{"compound": "Hf2VN3", "space_group": "P-3m1", "system": "+2.4% biaxial strain in the (11-20) plane", "method": "GGA-PBE", "volume [Å³/atom]": 11.0}
{"compound": "PbPt3S4Se4", "space_group": "P2/m", "method": "r2SCAN+rVV10", "remark": "doubtful: it includes the strain energy of another functional's geometry", "energy of formation [eV/atom]": -0.33}
{"compound": "C1b MnPtSb", "method": "GGA-PBE", "volume [Å³/atom]": 20.1, "experiment": "volume = 19.86 Å³/atom (diffraction)"}
{"compound": "SnSi7C8", "space_group": "R3m", "method": "GGA-PBE", "volume [Å³/atom]": 11.2}
{"compound": "WC-type tantalum carbide", "method": "GGA-PBEsol", "density [g/cm³]": 14.16, "mean distance to the nearest neighbour [Å]": 2.256, "lattice constant a [Å]": 3.024, "lattice constant c [Å]": 2.856, "mean distance from the Ta site to its 6 nearest neighbours [Å]": 2.256, "experiment": "TaC (NaCl type, Fm-3m): density = 14.5 g/cm³ (X-ray density)"}
{"compound": "Pd5TlAs", "space_group": "P4/mmm", "method": "SCAN", "density of states within about 0.2 eV of the Fermi level [states/eV per atom]": 0.153}
{"compound": "SnSiO4", "space_group": "I-4", "method": "GGA-PBE", "static permittivity": 5.1}
{"compound": "ZrSn3S8", "system": "sheet, +1.5% uniaxial strain in its plane, at right angles to a shortest lattice vector, other dimensions held", "method": "GGA-PBE", "hole mass (harmonic mean over directions) [m_e]": 0.380, "energy relative to the unstrained cell [meV/atom]": 1.381, "uniaxial stress, positive in tension [N/m]": 0.890}
{"compound": "defect chalcopyrite mercury gallium selenide", "method": "GGA-PBE", "shear modulus (Hill average) [GPa]": 18.33, "Young's modulus (Hill average) [GPa]": 45.97, "elastic constant C11 [GPa]": 46.16, "elastic constant C12 [GPa]": 20.05, "elastic constant C13 [GPa]": 25.28}
{"compound": "Sn2CGe", "space_group": "P3m1", "method": "PET-OMat-S (machine-learned potential)", "volume [Å³/atom]": 22.8}
{"compound": "cubic titanium hydride", "system": "-2.25% biaxial strain in the (110) plane", "method": "r²SCAN", "density of states within about 0.2 eV of the Fermi level [states/eV per atom]": 0.381, "energy relative to the unstrained cell [meV/atom]": -0.958, "mean in-plane stress, positive in tension [GPa]": -1.720}
{"compound": "MgLaYO4", "space_group": "I4mm", "system": "at 6 GPa", "method": "LDA", "volume [Å³/atom]": 11.9}
{"compound": "aluminum nitride", "space_group": "Fm-3m", "method": "rev-vdW-DF2", "Poisson's ratio (Hill average)": 0.155, "longitudinal speed of sound in a polycrystal [km/s]": 11.59, "transverse speed of sound in a polycrystal [km/s]": 7.408, "elastic Debye temperature [K]": 1192, "experiment": "AlN (P63mc): Poisson's ratio = 0.237 (ceramic, sintered, 4-6 um grains, 1-2% voids), longitudinal speed of sound = 11 km/s, Debye temperature = 950 K; AlN (wurtzite, P63mc): transverse speed of sound = 6333 m/s, or 6.333 km/s"}
{"compound": "WMoO4", "space_group": "P-421m", "method": "GGA-PBE", "density of states within about 0.4 eV of the Fermi level [states/eV per atom]": 0.266}
{"compound": "Bi2MnFeO6", "space_group": "P4/mmm", "system": "at 16 GPa", "method": "GGA-PBE", "volume [Å³/atom]": 10.7}
{"compound": "AuCuIn", "space_group": "F-43m", "method": "GGA-PBEsol", "density of states within about 0.2 eV of the Fermi level [states/eV per atom]": 0.396, "Drude plasma energy (mean over directions) [eV]": 8.236, "resistivity times mean free path, ρλ (mean over directions) [10⁻¹⁶ Ω m²]": 8.401}
{"compound": "Ag2CuSn", "space_group": "Pmn21", "system": "+0.8% biaxial strain in the (100) plane", "method": "GGA-PBEsol", "volume [Å³/atom]": 16.9}
{"compound": "WMoAl10", "space_group": "P312", "system": "+2% biaxial strain in the (0001) plane", "method": "SCAN", "density of states within about 0.4 eV of the Fermi level [states/eV per atom]": 0.196}
{"compound": "Ge2S3Se", "space_group": "P3m1", "method": "PBE+D3(BJ)", "volume [Å³/atom]": 20.0}
{"compound": "Co3PdFe3", "space_group": "R3", "method": "GGA-PBE", "density of states within about 0.2 eV of the Fermi level [states/eV per atom]": 0.829, "spin polarisation near the Fermi level [%]": -59.24, "largest spin moment on one atom [μB]": 2.649}
{"compound": "V3MoNi8", "space_group": "C2/m", "method": "MACE-MPA-0 (machine-learned potential)", "lowest optical phonon at the zone centre (negative if imaginary) [cm⁻¹]": 96.42}
{"compound": "NaCoO2", "space_group": "Pmmn", "method": "GGA-PBE", "volume [Å³/atom]": 10.7}
{"compound": "YCd4BiO4", "space_group": "P4/mmm", "method": "LDA", "bulk modulus [GPa]": 89}
{"compound": "MoReS4", "space_group": "P-6m2", "system": "at 2 GPa", "method": "rev-vdW-DF2", "volume [Å³/atom]": 17.0}
{"compound": "cesium calcium hydride", "space_group": "Pm-3m", "system": "+1% biaxial strain in the (111) plane", "method": "LDA", "lowest optical phonon at the zone centre (negative if imaginary) [cm⁻¹]": 114.0, "mean electronic relative permittivity": 3.804, "long-wavelength refractive index (mean over directions)": 1.950, "birefringence (extraordinary less ordinary index)": 0.002}
{"compound": "TbCuIn", "space_group": "P-62m", "system": "-1.5% biaxial strain in the (0001) plane", "method": "GGA-PBEsol", "net moment [μB/atom]": 2.03}
{"compound": "Sr2CoFeF9", "space_group": "P21", "method": "PBE+U", "lattice constant a [Å]": 5.710, "lattice constant b [Å]": 7.528, "lattice constant c [Å]": 8.690, "β of the conventional cell [°]": 92.70}
{"compound": "Fe2CoPt", "space_group": "R3m", "method": "LDA", "calculated band gap [eV]": 0.00}
{"compound": "zirconium carbide", "space_group": "Fm-3m", "system": "on the lattice of TiC", "method": "SevenNet-l3i5 (machine-learned potential)", "longitudinal speed of sound in a polycrystal [km/s]": 10.51, "transverse speed of sound in a polycrystal [km/s]": 5.560, "elastic Debye temperature [K]": 853.7, "experiment": "unstrained ZrC (NaCl type, Fm-3m): Debye temperature = 617 K (298 K, diffraction, X-ray Debye-Waller factors)"}
{"compound": "Ce3ZrO8", "space_group": "P4/mmm", "system": "started as P4/mmm", "method": "GGA-PBEsol", "energy of formation [eV/atom]": -3.52}
{"compound": "α-gallium nitride", "system": "-2% uniaxial strain along [0001]", "method": "Stillinger-Weber (force field)", "volume [Å³/atom]": 11.4, "experiment": "unstrained GaN (P63mc): volume = 11.52 Å³/atom (diffraction)"}
{"compound": "SnSi4Ge5", "space_group": "I-4", "system": "+1% uniaxial strain along [001], other dimensions held", "method": "GLLB-SC", "hole mass (harmonic mean over directions) [m_e]": 0.138}